Simulation summary

| formula | space group | system | theory | remark | result | experiment |
|---|---|---|---|---|---|---|
| MgTl2Cl4 | C2/m, monoclinic | oxygen-on-chlorine substitution (2-fold site), 5% O substitution | HSE06 | - | calculated widest gap near the Fermi level 2.336 eV; calculated gap between filled and empty levels 1.523 eV; net spin moment of the cell 1 μB; largest spin moment on one atom 0.346 μB | - |
| PdRh2Se4 | Fd-3m, cubic | - | WC | - | formation energy -0.4 eV per atom | - |
| ZrTi2C3 | I4/mmm, tetragonal | (110) face, d_slab = 8.9 Å | HSE06 | - | calculated band gap 0.0 eV | - |
| Ga2Te5 | C2/m, monoclinic | - | r2SCAN+D3(BJ) | - | calculated band gap 0.5 eV | Ga2Te5 (I4/m): smallest direct gap = 1.36 eV (film, optical absorption corrected for scattering) |
| K2PdNiH6 | P-3m1, trigonal | aluminum-on-nickel substitution, 1/6 substitution | PBEsol | - | density of states within about 0.4 eV of the Fermi level 0.149 states/eV per atom; spin polarisation near the Fermi level -2.09 % | - |
| SrPtTeO6 | P312, trigonal | (11-20) face, d_slab = 7.9 Å | r²SCAN | - | electron affinity 5.3 eV | - |
| ordered Mg0.25Cd0.25Hg0.5Te0.875Se0.125 | I4mm, tetragonal | - | PBEsol | doubtful: the cell and its end members may not have kept one structure | energy of mixing from MgCdHg2Te4 and MgCdHg2Se4 in the P4mm structure 15.05 meV/atom | - |
| D019 PuGa3 | - | - | PBEsol | not the ground state | density of states within about 0.4 eV of the Fermi level 1.795 states/eV per atom; spin polarisation near the Fermi level 75.73 %; largest spin moment on one atom 4.817 μB | - |
| AgCuNiSn | Ama2 | - | LDA | doubtful: it includes the strain energy of another functional's geometry | formation energy 0.0 eV per atom | - |
| CaV4O10 | Pm, monoclinic | zirconium-on-vanadium substitution (site 1 of 4), 1/8 substitution | PBEsol+DMFT | - | largest lasting moment of a d shell in the paramagnet 0.919 μB; largest instantaneous moment of a d shell 1.600 μB | - |
| PtPd2Te6 | - | (11-20) film, about 10 Å thick ({10-10} on the underlying hexagonal axes) | HSE06 | - | calculated band gap 0.0 eV | - |
| chalcopyrite AgAlSe2 | - | - | LDA | - | calculated band gap 1.0 eV | band gap = 2.5 eV |
| Ag4GeSb3Te8 | R-3m, rhombohedral | - | HSE06 | - | density of states within about 0.4 eV of the Fermi level 0.222 states/eV per atom | - |
| K2SnHfSe4 | P2/m, monoclinic | gallium-on-tin substitution, 1/4 substitution | r²SCAN | doubtful | substitution energy 0.3 eV | - |
| RbLiGeF6 | P312, trigonal | (11-20) face, d_slab = 7.8 Å | PBEsol | - | ionization potential 6.9 eV | - |
| KGdS2 | R-3m, rhombohedral | (11-20) face, d_slab = 8.1 Å | PBEsol | - | largest spin moment on one atom 6.923 μB | - |
| Ge2Si2C | Cm, monoclinic | (010) face, d_slab = 5.4 Å | PBEsol | - | work function 5.0 eV | - |
| CsBr3 | R-3m | (11-20) surface, 9.6 Å film | r2SCAN+D3(BJ)-ATM+SOC | doubtful: it includes the strain energy of another functional's geometry | surface energy 0.1 J/m² | - |
| Ba2ZnNAs | P21/m | (010) surface, 6.2 Å film | BEEF-vdW | - | ionization potential 3.3 eV | - |
| Ag8Al | I4/mmm, tetragonal | - | HSE06 | - | density of states within about 0.2 eV of the Fermi level 0.233 states/eV per atom | - |
| ZrNbAl4 | F-43m, cubic | neutral niobium monovacancy, 24 atoms per supercell, pure elements as reference | revTPSS | doubtful: it includes the strain energy of another functional's geometry | formation energy 3.1 eV | - |
| Pd2CuIn3 | P4/mmm, tetragonal | - | HSE06 | - | calculated band gap 0.0 eV | - |
| Sc5GeS4 | - | (110) surface slab, t_film ≈ 12 Å, surface ∥ parent {210}_cubic, outermost Sc → In | r²SCAN | - | density of states within about 0.2 eV of the Fermi level 0.214 states/eV per atom | - |
| CdZn2SSe2 | I-4m2 | - | HSE06 | - | calculated widest gap near the Fermi level 2.140 eV; calculated gap between filled and empty levels 2.140 eV | - |
| stannite Cu2CdSiTe4 | I-42m | (100) surface, 15.2 Å film | PBEsol | - | electron affinity 4.6 eV | - |
| SnGe5S6 | - | nanosheet | WC | doubtful | electron affinity 3.4 eV | - |
| Sc4PtNi3 | R-3m, rhombohedral | (11-20) face, d_slab = 4.5 Å | MACE-MPA-0 (machine-learned potential) | - | surface energy 1.1 J/m² | - |
| SrHOI | P63mc, hexagonal | - | LDA | - | calculated widest gap near the Fermi level 3.664 eV; calculated gap between filled and empty levels 3.664 eV | - |
| CoNi3Cu4 | R3m | - | MACE-MPA-0 (machine-learned potential) | - | shear modulus (Hill average) 71.69 GPa; Young's modulus (Hill average) 187.8 GPa; elastic constant C11 296.9 GPa; elastic constant C12 123.1 GPa; elastic constant C13 85.50 GPa; elastic constant C33 302.1 GPa | - |
| La2WO6 | P21/c, monoclinic | - | CAM-B3LYP | - | calculated widest gap near the Fermi level 7.934 eV; calculated gap between filled and empty levels 7.934 eV | - |
| ordered In0.75Ga0.25N | I-42m, tetragonal | - | PBEsol | - | volume 14 Å³ per atom | - |
| Fe2Rh6B | Fm-3m, cubic | - | PBEsol | - | elastic constant C44 116.4 GPa; largest spin moment on one atom 3.301 μB; Poisson's ratio (Hill average) 0.307; longitudinal speed of sound in a polycrystal 6.081 km/s; transverse speed of sound in a polycrystal 3.209 km/s; elastic Debye temperature 456.2 K | - |